1. VCoNi6 (Amm2): r2SCAN (remark: metallic, and in good metals electrons carry most of the heat) Pugh's ratio B/G 2.06, longitudinal sound velocity v_L 6.33 km/s, shear wave velocity 3.43 km/s, average sound velocity 3.83 km/s, θ_D 517 K, minimum lattice contribution to the thermal conductivity 1.5 W m-1 K-1
2. C6H17BClN (P21): r²SCAN+rVV10 average QTAIM charge of C 0.12 e, average QTAIM charge of H -0.04 e, average QTAIM charge of B 1.99 e, average QTAIM charge of N -1.22 e, average QTAIM charge of Cl -0.74 e
3. LaSnV (P4/nmm): r2SCAN average QTAIM charge of La 1.31 e, average QTAIM charge of V 0.39 e, average QTAIM charge of Sn -1.69 e
4. C6H8CuN6O8 (P21/c): r²SCAN+rVV10 magnetic moment 0.0 Bohr magnetons per atom
5. Ba2YGaS5 (Cmc21): r²SCAN+rVV10 shifted to the HSE06 gap RI at 589 nm (along a) 2.41, n (E ∥ b, λ = 589 nm) 2.34, refractive index for 589 nm light polarised parallel to the c-axis 2.37
6. C30H38N4O6S2 (P-1): r²SCAN+rVV10 shifted to the HSE06 gap refractive index n at 26° from [010] (λ = 589 nm) 1.67, n (λ = 589 nm, E at 30° to a) 1.75, refractive index at 589 nm at 40° to the c axis 1.88
7. Ag5Al (C2/m): r2SCAN bulk modulus B_0 108 GPa
8. BaNi2Ga3 (Cmcm): r2SCAN interband ε_2 at 3 eV 13, interband ε_2 at 5 eV 8.5
9. C5H11IN2OS (P-1): r²SCAN+rVV10 24 component of the elastic stiffness tensor in Voigt notation -0.4 GPa, 25 component of the elastic stiffness tensor in Voigt notation 1.1 GPa, 26 component of the elastic stiffness tensor in Voigt notation 0.4 GPa, 34 component of the elastic stiffness tensor in Voigt notation 0.4 GPa, 35 component of the elastic stiffness tensor in Voigt notation -2.1 GPa, 36 component of the elastic stiffness tensor in Voigt notation -3.1 GPa
10. Ti5B2Se (I4/mcm): r2SCAN magnetic moment 0.0 Bohr magnetons per atom
11. CO3Sr (P21/m): r2SCAN Pugh's ratio B/G 2.18, longitudinal sound velocity v_L 5.24 km/s, shear wave velocity 2.79 km/s, average sound velocity 3.12 km/s, θ_D 392 K, minimum lattice contribution to the thermal conductivity 1.1 W m-1 K-1 [measured: CO3Sr (Pnma): longitudinal speed of sound 5.3 km/s (isotropic average from Brillouin elastic constants), transverse speed of sound 2.8 km/s (isotropic average from Brillouin elastic constants)]
12. AuGa3Hf3 (C2/m): r2SCAN Hf 5d PDOS per atom integrated over occupied states 3.0, DOS-weighted average of E − E_F over occupied Hf 5d states -2.06 eV, Au 5d PDOS per atom integrated over occupied states 9.4, DOS-weighted average of E − E_F over occupied Au 5d states -5.74 eV, Ga 4s PDOS per atom integrated over occupied states 1.1, DOS-weighted average of E − E_F over occupied Ga 4s states -7.14 eV
13. C13H14N4S (Pc): r²SCAN+rVV10 C 2p PDOS per atom integrated over occupied states 2.7, carbon 2p band centre (filled states only, valence band top at zero) -5.39 eV, H 1s PDOS per atom integrated over occupied states 0.7, hydrogen 1s band centre (filled states only, valence band top at zero) -6.16 eV, N 2p PDOS per atom integrated over occupied states 3.5, nitrogen 2p band centre (filled states only, valence band top at zero) -4.66 eV
14. Hf4InN3 (P63/mmc): r2SCAN shear modulus G 122 GPa, Young's modulus E 304 GPa, Poisson's ratio 0.24, crystallographic density D_x 12.8 g cm⁻³, modulus of hydrostatic compression 197 GPa, universal anisotropy index (5G_V/G_R + K_V/K_R − 6) 0.08
15. MgNi2Sb2Zr (I-42d): r2SCAN 11 component of the elastic stiffness tensor in Voigt notation 215 GPa, 12 component of the elastic stiffness tensor in Voigt notation 63.8 GPa, 13 component of the elastic stiffness tensor in Voigt notation 60.9 GPa, 33 component of the elastic stiffness tensor in Voigt notation 211 GPa, 44 component of the elastic stiffness tensor in Voigt notation 69.2 GPa, 66 component of the elastic stiffness tensor in Voigt notation 65.6 GPa
16. CrK3Np3S8 (R-3m): r²SCAN+rVV10 m(Cr) 2.98 μB, m(Np) 3.40 μB
17. In5RuY (P4/mmm): r2SCAN average QTAIM charge of Y 1.49 e, average QTAIM charge of Ru -0.90 e, average QTAIM charge of In -0.12 e
18. Fe15Ni (Pm-3m): r2SCAN density of states at the Fermi energy 0.60 per eV per atom
19. CsGaO8S2 (P-3): r²SCAN shifted to the HSE06 gap threshold energy for direct absorption of 1 per micrometer 7.67 eV, computed energy difference ΔE (absorption onset minus band gap) 0.63 eV, threshold energy for direct absorption of 10 per micrometer 8.07 eV, direct contribution to the absorption coefficient at 589 nm 0.00 per μm, limiting efficiency of a 0.5-micrometre-thick solar cell based on the direct absorption spectrum 0.0 %
20. Li4NbO4 (I4/m): r2SCAN (remark: metallic, and in good metals electrons carry most of the heat) Pugh's ratio B/G 1.93, longitudinal sound velocity v_L 6.50 km/s, shear wave velocity 3.60 km/s, average sound velocity 4.01 km/s, θ_D 544 K, minimum lattice contribution to the thermal conductivity 1.6 W m-1 K-1
21. La2PdSi3 (P6/mmm): r2SCAN plasma energy ħω_p 2.95 eV, rms electron group velocity at E_F 3.78 ×10⁵ m/s, ρλ 22.5 ×10⁻¹⁶ Ω m², lowest free-carrier plasma energy 2.94 eV, max. plasma freq. 2.95 eV, resistivity–mean free path product along the best axis 21.5 ×10⁻¹⁶ Ω m²
22. apatite-type ClO12Sr5V3: r2SCAN 11 component of the elastic stiffness tensor in Voigt notation 90.5 GPa, 12 component of the elastic stiffness tensor in Voigt notation 24.0 GPa, 13 component of the elastic stiffness tensor in Voigt notation 56.7 GPa, 33 component of the elastic stiffness tensor in Voigt notation 149 GPa, 44 component of the elastic stiffness tensor in Voigt notation 33.8 GPa
23. Mg8Ni4Y (I4/mmm): r2SCAN density of states at the Fermi energy 0.51 per eV per atom
24. AlPt4Sc3 (P4/mmm): r2SCAN Fermi-level density of states g(E_F) in the presence of SOC 0.44 per eV per atom, spin-orbit-corrected cohesive energy E_coh 5.73 eV atom⁻¹